DFT results

cubic ErMnIr4 [No. 216] / PET-OMat-S (machine-learned potential) (remark: not the ground state; without LO-TO splitting) / top optical phonon 246 cm-1
HfTi2S6 [R-3], on the lattice of HfZr2S6 / HSE06+D3 (remark: without LO-TO splitting) / top optical phonon 333 cm-1
KLuO2 [R-3m] / PBEsol (remark: without LO-TO splitting) / top optical phonon 490 cm-1
tetragonal InGa2AlAs4 [No. 82] / r2SCAN (remark: without LO-TO splitting) / top optical phonon 344 cm-1
ZrVI6 [P-31m], at 2 GPa / r2SCAN+D3(BJ) (remark: not the ground state; without LO-TO splitting) / top optical phonon 224 cm-1
Ag2CdSiS4 [Pmn21], +1.2% biaxial strain in the (010) plane / r2SCAN (remark: without LO-TO splitting) / top optical phonon 516 cm-1
tetragonal TiVGe [No. 139], uniaxially strained by -0.5% along [100] / r2SCAN (remark: without LO-TO splitting) / top optical phonon 323 cm-1
cubic TaMn4Ru [No. 216], (111) plane strained biaxially by -1% / HSE06 (remark: without LO-TO splitting) / top optical phonon 378 cm-1
rhombohedral BaCaS2O8 [No. 148] / r2SCAN+D4 (remark: without LO-TO splitting) / top optical phonon 1171 cm-1
tetragonal BeCu2Cl4 [No. 121] / GFN1-xTB (tight binding) (remark: without LO-TO splitting) / top optical phonon 550 cm-1
orthorhombic LiRhF4 [No. 65] / SG4 (remark: without LO-TO splitting) / top optical phonon 556 cm-1
trigonal Cd3Zn3SeTe5 [No. 156], uniaxially strained by +2% along [0001] / r2SCAN (remark: without LO-TO splitting) / top optical phonon 212 cm-1
cubic Cs2KMoBr6 [No. 225] / MACE-MPA-0 (machine-learned potential) (remark: without LO-TO splitting) / top optical phonon 222 cm-1
tetragonal ZnAl2Se4 [No. 121], (110) plane strained biaxially by +2% / HSE06 (remark: without LO-TO splitting) / top optical phonon 406 cm-1
Ag10InSn [C2/m], -1.5% biaxial strain in the (001) plane / PBEsol (remark: without LO-TO splitting) / top optical phonon 171 cm-1
ScInSe3 [P21/m] / r2SCAN (remark: without LO-TO splitting) / top optical phonon 286 cm-1
BaB2HfO6 [R-3], +1% uniaxial strain along [11-20] / r2SCAN (remark: without LO-TO splitting) / top optical phonon 1261 cm-1
wurtzite BeTe, (11-20) plane strained biaxially by +0.75% / r2SCAN (remark: without LO-TO splitting) / top optical phonon 493 cm-1; vs experimental value: BeTe (F-43m): highest zone-centre phonon = 461 cm⁻¹ (film, Raman scattering)
Ba2AgAuSb2 [Pc], +0.5% uniaxial strain along [100] / r2SCAN (remark: without LO-TO splitting) / top optical phonon 157 cm-1
monoclinic LiHgBr3 [No. 12], (001) plane strained biaxially by +1% / rVV10 (remark: without LO-TO splitting) / top optical phonon 270 cm-1
TaCo2Ga [Fm-3m], -1.2% biaxial strain in the (001) plane / PET-OMat-S (machine-learned potential) (remark: without LO-TO splitting) / top optical phonon 210 cm-1
rhombohedral AlB4N5 [No. 160], under 5 GPa / PBEsol (remark: without LO-TO splitting) / top optical phonon 1262 cm-1
rhombohedral B5N2P2As [No. 160] / r2SCAN (remark: without LO-TO splitting) / top optical phonon 1018 cm-1
tetragonal LaYV2O8 [No. 82], (100) plane strained biaxially by -3% / r2SCAN (remark: without LO-TO splitting) / top optical phonon 867 cm-1